Computed values

DFT-r2SCAN run on Mn2GeO4 (space group Imma) finished: bulk modulus = 160 GPa; vs measured: Mn2GeO4 (olivine, Pnma): bulk modulus 123 GPa (powder, 300 K, high-pressure synchrotron x-ray diffraction)
r2SCAN with independent particles and HSE06's gap run on monoclinic GaScO3 (space group No. 12), gap: HSE06, wavelength: 589, thickness: 500 finished: spread of the onset of absorption between polarisations = 0.38 eV, absorption coefficient at 589 nm = 0.00 per μm, limiting solar efficiency of a film 500 nm thick = 0.0 %, electronic permittivity by independent particles = 3.56, Abbe number = 42.7
DFT-r2SCAN run on orthorhombic dicobalt phosphide (Co2P) (space group No. 62), (201)-oriented surface finished: work function = 4.66 eV
DFT-r2SCAN run on orthorhombic IrFeBa4O8 (space group No. 65) finished: shear modulus = 46 GPa, Young's modulus = 119 GPa
r2SCAN, intrinsic part, bands filled at 300 K run on tetragonal GaGeBi (space group No. 107) finished: spin Hall conductivity in r2SCAN with the spin along its own flow = 386 ħ/e S/cm, spin Hall conductivity in r2SCAN = 448 ħ/e S/cm
DFT-r2SCAN run on trigonal VTiN (space group No. 157) finished: volume = 11.2 Å³ per atom
DFT-r2SCAN run on columbite manganese niobate finished: magnetic moment = 0.00 μB per atom
Eliashberg theory (on r2SCAN's linear response, with PBEsol's spin-orbit correction) run on cubic W5Nb11 (space group No. 221) finished: Sommerfeld coefficient γ in r2SCAN, with any correction for spin-orbit coupling = 66.48 mJ/(mol K²), superconducting temperature by anisotropic Eliashberg theory in r2SCAN, with any correction for spin-orbit coupling = 4.6 K, electron-phonon coupling λ = 0.73, superconducting temperature by isotropic Eliashberg theory in r2SCAN, with any correction for spin-orbit coupling = 4.4 K, spread of the superconducting gap over the Fermi surface in r2SCAN, with any correction for spin-orbit coupling = 36 %, London penetration depth without defects in r2SCAN, with any correction for spin-orbit coupling = 35 nm